r²SCAN gives Cs2In2Fe2O7 [P-31m, No. 162] a net moment of 0.00 μB per atom.

When unstrained Cs2Sn2Br3I3 (alloy, Pm-3m) is measured, the band gap is 1.56 eV (diffuse reflectance). LDA gives Cs2Sn2Br3I3 [Cmmm, No. 65] (uniaxially strained by -1.5% along [100], zero transverse strain) a theoretical band gap of 0.00 eV.